Simulation summary

Hf2TaMn3 [R-3m] was studied in MACE-MPA-0 (machine-learned potential), where its lowest optical phonon frequency at Γ (imaginary shown as negative) equals 92.32 cm^-1.

Pd<sub>4</sub>CuAu [C2/m] was studied in r²SCAN, where its mean bond length between the Au site and its 12 nearest neighbours equals 2.777 Å.

Within r²SCAN, Hf<sub>2</sub>MgC [Cmcm] is found to have an atomic volume of 18 Å³/atom.

Xe (xenon) [Im-3m] was studied in DFT-LDA, where its atomic volume equals 50 Å³/atom.

Within revPBE0, Mg2Cd2S3Se [R-3m] is found to have a calculated E<sub>gap</sub> of 2.0 eV.

Within HSE06+D3(BJ), CS<sub>14</sub> [R-3m] is found to have an atomic volume of 25 Å³/atom. In the lab, CS14 (R-3m) shows a volume of 25.30 Å³/atom (diffraction).

Within PET-OMAD-S (machine-learned potential), Pd<sub>5</sub>Ag [P4/mmm] is found to have an enthalpy of formation of 0.0 eV atom⁻¹.

Within WC, ZrSiSe4 [I41/amd] (remark: doubtful) is found to have an average electron effective mass of 0.25 m_e.

VMo<sub>4</sub>Sn [Cmmm] (pressurized to 6 GPa) was studied in PET-OMat-S (machine-learned potential), where its atomic volume equals 16 Å³/atom.

Sn<sub>2</sub>Pt<sub>3</sub>S<sub>5</sub>Se<sub>5</sub> [P3m1] (pressurized to 8 GPa) was studied in rev-vdW-DF2, where its DOS near E<sub>F</sub> (about ±0.4 eV) equals 0.220 states/eV per atom.

Within WC, Ca<sub>3</sub>Y [Cmmm] is found to have an atomic volume of 36 Å³/atom.

Within SevenNet-0 (machine-learned potential), K2SrPbSi2O7 [P3] is found to have an atomic volume of 18 Å³/atom.

ZnO (zinc oxide) [P3m1] was studied in r²SCAN, where its hole effective mass m<sub>h</sub>* harmonically averaged over directions equals 0.530 m_e and its median optical transition energy E<sub>med</sub> equals 7.965 eV. Experiment gives ZnO (wurtzite, P63mc) a hole mass of 0.59 m_e (single value).

SrBiO<sub>3</sub> [P2<sub>1</sub>/c] (+3% (010) biaxial strain) was studied in r2SCAN-L, where its calculated E<sub>g</sub>^dir equals 1.128 eV.

CuNbO<sub>3</sub> [C2/m] was studied in r²SCAN, where its calculated E<sub>gap</sub> equals 1.3 eV. Experiment gives CuNbO3 (C2/m) a band gap of 2.0 eV.

CdAl<sub>2</sub>O<sub>4</sub> (cadmium aluminate) [Imma] (+1.5% (001) biaxial strain) was studied in GGA-PBEsol, where its atomic volume equals 11 Å³/atom.

ordered HgSn<sub>0.5</sub>Ge<sub>0.5</sub>Sb<sub>1.5</sub>P<sub>0.5</sub> [P1] (pressurized to 2 GPa) was studied in GGA-PBEsol, where its cell length a equals 6.170 Å, its b lattice parameter equals 6.198 Å, its unit cell dimension c equals 7.408 Å, its ρ<sub>calc</sub> equals 7.075 g/cm^3, its mean NN distance equals 2.516 Å and its shortest Sb nearest-neighbour distance equals 2.619 Å.

Within r²SCAN, SnSi<sub>5</sub> [P-3m1] is found to have a ρ<sub>calc</sub> of 3.253 g/cm^3, a mean NN distance of 2.400 Å, a cell length a of 3.931 Å, a unit cell dimension c of 19.77 Å and a mean bond length between the Sn site and its 4 nearest neighbours of 2.671 Å.

Within r²SCAN, HfSnPt<sub>2</sub>S<sub>8</sub> [P2/m] (+1% (001) biaxial strain) is found to have a DOS near E<sub>F</sub> (about ±0.4 eV) of 0.181 states/eV per atom.

Within rev-vdW-DF2, CuC<sub>2</sub>N<sub>3</sub> (copper(I) dicyanamide) [Cmcm] (+1.2% shear, axes [001] and [100]) is found to have a calculated E<sub>gap</sub> of 2.1 eV.

Within r²SCAN, Mo<sub>6</sub>SnPb [Pm-3] is found to have an atomic volume of 17 Å³/atom.

ZrNbP<sub>2</sub> [P-6m2] (pressurized to 5 GPa) was studied in TPSS, where its DOS near E<sub>F</sub> (about ±0.2 eV) equals 0.623 states/eV per atom and its average Fermi velocity equals 3.641 10⁵ m/s.

Mg<sub>5</sub>Ru<sub>4</sub>In [P4/mmm] was studied in r²SCAN, where its atomic volume equals 16 Å³/atom.

Within AK13, Al<sub>2</sub>AgAuO<sub>4</sub> [P-6m2] is found to have a calculated E<sub>gap</sub> of 0.9 eV.

Within r²SCAN, HgS (mercury sulfide) [R3m] is found to have an atomic volume of 26 Å³/atom. In the lab, HgS (F-43m) shows a volume of 25.05 Å³/atom (diffraction).

Within LAK, CsCl-type ruthenium aluminide is found to have an atomic volume of 14 Å³/atom. As measured, it has a volume of 13.39 Å³/atom (diffraction).

Within DFT-LDA, RbMgP [P4/nmm] is found to have an atomic volume of 25 Å³/atom.

Within r²SCAN, ZrTiFe2Ir2Ga2 [P-4m2] (P-4m2 order with 67% unlike pairs) is found to have a cell length a of 4.211 Å, a unit cell dimension c of 6.327 Å, a ρ<sub>calc</sub> of 11.46 g/cm^3 and a mean NN distance of 2.610 Å.

Within BEEF-vdW, V<sub>2</sub>TaC<sub>2</sub> [C2/c] (fixed Zr<sub>2</sub>TaC<sub>2</sub> cell) is found to have a DOS near E<sub>F</sub> (about ±0.2 eV) of 0.685 states/eV per atom, a degree of spin polarisation around E<sub>F</sub> of 20.57 % and a largest local spin magnetic moment μ<sub>spin</sub> of 1.068 μB.

alpha-zirconium monosilicide was studied in r²SCAN, where its DOS near E<sub>F</sub> (about ±0.4 eV) equals 0.286 states/eV per atom.

Within SCAN+rVV10, Ti<sub>2</sub>VSi<sub>2</sub> [P4/mbm] is found to have an atomic volume of 14 Å³/atom.

Nb<sub>4</sub>Pt<sub>3</sub>Rh [Pmmm] was studied in GGA-PBEsol, where its atomic volume equals 16 Å³/atom.